Within PET-MAD-S 1.6 (machine-learned potential), RbKBi2F8 in C2/m, monoclinic is found to have a ΔE_f of -2.78 eV atom⁻¹.
VPd2Ag in P4/mmm, tetragonal was studied in PET-OMAD-S (machine-learned potential), where its second-order elastic constant C44 equals 82.78 GPa, its Hill-averaged Poisson ratio equals 0.329, its longitudinal wave velocity of the polycrystalline aggregate equals 4.918 km/s, its transverse sound velocity v_t of the polycrystalline aggregate equals 2.481 km/s and its Debye characteristic temperature from elastic data equals 338.8 K.
Ba2TeSe2S in P1, triclinic was studied in optB88-vdW (remark: doubtful: the gap is so narrow that the bands may be inverted), where its direction-averaged hole mass m_h (harmonic mean) equals 1.029 m_e.
Within HISS, HfPt2S5Se in P3m1, trigonal is found to have a calculated smallest valence-to-conduction band gap at the same k-point of 1.948 eV.
Within DFT-r2SCAN, L12 VPd3 is found to have an average volume per atom of 14.6 A^3/atom. As measured, VPd3 (I4/mmm) has a volume of 14.34 Å³/atom (diffraction).
Al4P3As in I-42m, tetragonal (+2.4% strain applied along the [001] axis) was studied in DD-r²SCANH, where its calculated smallest valence-to-conduction band gap at the same k-point equals 2.489 eV.
Within DFT-r2SCAN, LaNiGe2 in R-3m, rhombohedral is found to have a calculated energy band gap of 0.00 eV.
Within DFT (LDA), 1T-vanadium(IV) selenide (+3% [1-100]/[11-20] shear strain) is found to have a N(E) within ~0.2 eV of E_F of 0.739 states/eV per atom, an avg. Fermi velocity v_F of 3.263 10⁵ m/s, a spin polarization ratio near the Fermi energy of 0.86 % and a largest atomic spin magnetic moment of 0.148 Bohr magnetons.
Within DD-r²SCANH, SnGeSeTe in R3m (at 1 GPa) is found to have a calculated smallest valence-to-conduction band gap at the same k-point of 0.566 eV.
Within DFT-r2SCAN, KNaCd2Bi2 in P4mm (on the lattice of KNaMg2Bi2) is found to have a nearest-neighbor distance averaged over all atoms of 3.187 Å and a mean bond length between the Cd site and its 4 nearest neighbours of 3.040 Å.
Within PBEsol+DMFT, BaMn2Pb2 in Fmmm, orthorhombic is found to have a maximum PM-phase persistent d-shell moment of 3.701 Bohr magnetons and a highest instantaneous on-site magnetic moment of the d electrons of 3.802 Bohr magnetons.
HfCuPd3Zn in R3m, rhombohedral (keeping the HfMn3CuZn lattice) was studied in DFT-r2SCAN, where its frequency of the lowest Γ-point optical mode (negative values denote imaginary frequencies) equals -131.5 cm-1.
Within rVV10, TaWMo2S8 in P3m1, trigonal (ε_biax = +1% in the (0001) plane) (remark: without LO-TO splitting) is found to have a top zone-centre optical mode of 429 cm-1.
Within DFT-HSE06, SnGeSi6 in P-42m, tetragonal (ε_biax = +1.2% in the (001) plane) is found to have a calculated smallest valence-to-conduction band gap at the same k-point of 0.766 eV.
Within DFT-HSE06, RuIrNiAl3 in P4mm, tetragonal (remark: doubtful: it includes the strain energy of another functional's geometry) is found to have a ΔE_f of -0.97 eV atom⁻¹.
LuAg2GaS4 in I-4, tetragonal was studied in DFT-PBEsol, where its static dielectric constant ε_0 equals 9.0.
Within DFT-HSE06, K2Na2TiTe4 in C222 (+2% biaxial strain in the (100) plane) is found to have a lattice parameter a of 6.973 Å, a lattice constant b of 15.02 Å, a c lattice constant of 7.441 Å, a density of 2.909 g/cc, a nearest-neighbor distance averaged over all atoms of 2.941 Å and a smallest first-neighbour distance of sodium of 3.031 Å.
Within HSE12s, CaMgZn in I4mm (on the lattice of CaMgCu) is found to have a N(E) within ~0.2 eV of E_F of 0.479 states/eV per atom and an avg. Fermi velocity v_F of 7.338 10⁵ m/s.
ZnSe (zinc monoselenide) in R3m, rhombohedral (ε_biax = -1% in the (0001) plane) was studied in LC-ωPBE, where its average volume per atom equals 21.7 A^3/atom. As measured, unstrained ZnSe (F-43m) has a volume of 22.55 Å³/atom (diffraction).
Ti6Mn3TlSn2 in Cmmm, orthorhombic was studied in DFT-r2SCAN, where its frequency of the lowest Γ-point optical mode (negative values denote imaginary frequencies) equals 70.85 cm-1.
KInSe in Cmcm, orthorhombic was studied in DFT-PBEsol, where its frequency of the lowest Γ-point optical mode (negative values denote imaginary frequencies) equals 20.84 cm-1.
Within TM, Nb (columbium) in Fddd, orthorhombic is found to have an average volume per atom of 18.2 A^3/atom. As measured, Nb (Im-3m) has a volume of 17.98 Å³/atom (diffraction).
Within WC, wurtzite zinc telluride (+1.5% strain applied along the [0001] axis) is found to have a calculated smallest valence-to-conduction band gap at the same k-point of 1.079 eV. Experimentally, ZnTe (P63mc) has a band gap of 2.3 eV (nanostructure, micro-photoluminescence of single nanowires at room temperature).
Pb3SnTe4 in C2/m, monoclinic was studied in AM05, where its average volume per atom equals 33.1 A^3/atom.
beta-YAl3 in R-3m was studied in HISS, where its N(E) within ~0.4 eV of E_F equals 0.279 states/eV per atom.
Within DFT-HSE06, MgCd2S3 in Immm, orthorhombic is found to have a calculated energy band gap of 1.64 eV.
Within AM05, Mn2Co3Tl in Cmmm, orthorhombic (keeping the Mn2Co3Al lattice) is found to have a net magnetic moment μ of 1.38 μB/atom.
antiperovskite La3InO (+0.75% strain applied along the [110] axis) was studied in DFT-r2SCAN, where its density equals 6.887 g/cc, its nearest-neighbor distance averaged over all atoms equals 2.753 Å, its smallest first-neighbour distance of indium equals 3.588 Å, its longest In bond length in the first coordination shell equals 3.623 Å and its average strain perpendicular to the loading direction equals -0.198 %.
Zr6Ga2Al in P-62m was studied in DFT-PBEsol, where its N(E) within ~0.2 eV of E_F equals 1.211 states/eV per atom, its G_Hill equals 38.72 GPa, its VRH-averaged elastic modulus E equals 104.0 GPa, its second-order elastic constant C11 equals 168.8 GPa, its second-order elastic constant C12 equals 76.95 GPa and its second-order elastic constant C13 equals 90.71 GPa.
Within HISS, Sr2PtAl in R3m (-2% uniaxial strain along [11-20]) is found to have a calculated energy band gap of 0.00 eV.
Within DFT-HSE06, FrRbAg2Te2 in P-3m1 is found to have a ΔE_f of -0.75 eV atom⁻¹.
Within DFT-PBEsol, AgIrS2 in P-3m1 is found to have a conduction-band effective mass of 0.23 m_e.